Calculated properties

Q: What does r²SCAN+rVV10 give for hexagonal close-packed nickel(10-10) surface (t_film = 10.6 Å) (remark: doubtful: it includes the strain energy of another functional's geometry)?
A: The γ_surf is 2.48 J m-2.
Experimentally, Ni (fcc, Fm-3m) has a mean surface energy of 1.8 J/m².

Task: estimate the DFT (LDA) result for a freestanding sheet of SnPtS4 [P2/m] (2-layer stack).
Answer: VBM depth below vacuum 6.27 eV

Task: estimate the DFT-PBE result for the (001) surface of rock-salt RbBr [Fm-3m] (17.0 Å film).
Answer: γ_surf 0.09 J m-2

Task: estimate the rSCAN result for Ag12In2GaSn [I4/mmm].
Answer: density of states N(E) averaged over approximately EF ± 0.4 eV 0.287 states/eV per atom

Q: What does DFT-PBEsol give for MgZnSiO4 [Imma]?
A: The calculated widest band gap in the vicinity of the Fermi level is 3.084 eV and the calculated E_LUMO − E_HOMO is 3.084 eV.

Task: estimate the DFT-PBEsol result for VFePd3Ni3 [P-4m2].
Answer: magnetic moment 0.66 Bohr magnetons per atom

Q: What does PBE+D3(BJ) give for a neutral Se-site vacancy in defect chalcopyrite cadmium selenogallate (35-atom host supercell)?
A: The calculated widest band gap in the vicinity of the Fermi level is 1.679 eV and the calculated E_LUMO − E_HOMO is 1.679 eV.
As measured, undoped CdGa2Se4 (I-4) has a band gap of 2.43 eV.

Q: What does DFT-PBEsol give for a substitutional C impurity at the N site (next to 4 Al and 2 Sc) in ordered Sc0.6Al0.4N [C2/m] (1/15 substitution)?
A: The substitution energy E_sub is 4.16 eV.

Task: estimate the MACE-MPA-0 (machine-learned potential) result for Sn substituting for Al in RuAl2 [P4/mmm] (1 in 16).
Answer: substitution energy E_sub 0.99 eV

Task: estimate the HSE06@PBE result for calcium nitride chloride(11-20) surface [R-3m] (t_film = 5.4 Å).
Answer: calculated Eg^dir 1.585 eV

Q: What does DFT-PBE give for Ga substituting for Sn (site 1 of 2) in PbSn4Se5 [I4/mmm] (12.5% Ga)?
A: The calculated E_LUMO − E_HOMO is 0.000 eV.

Q: What does DFT-PBE give for the (11-20) surface of Al4PAs2Sb [P3m1] (4.1 Å film)?
A: The VBM depth below vacuum is 5.56 eV.

Q: What does DFT-PBEsol give for a neutral In-site vacancy (11-fold site) in Ag2In3 [P-3m1] (supercell size: 30 atoms, chemical potential limit: In-rich) (remark: doubtful)?
A: The formation enthalpy is 0.55 eV.

Q: What does GFN1-xTB (tight binding) give for a substitutional In impurity at the Sn site in SnSi3C2Ge2 [P3m1] (1/4 substitution)?
A: The density of states N(E) averaged over approximately EF ± 0.4 eV is 0.100 states/eV per atom.

Q: What does DFT (r2SCAN) give for BaSrZn2O2S2(010) surface [Amm2] (t_film = 7.7 Å)?
A: The γ_surf is 0.79 J m-2.

Task: estimate the DFT (LDA) result for a freestanding sheet of MoSeTe [P6_3mc] (3-layer stack).
Answer: cleavage energy Ecl 0.32 J m-2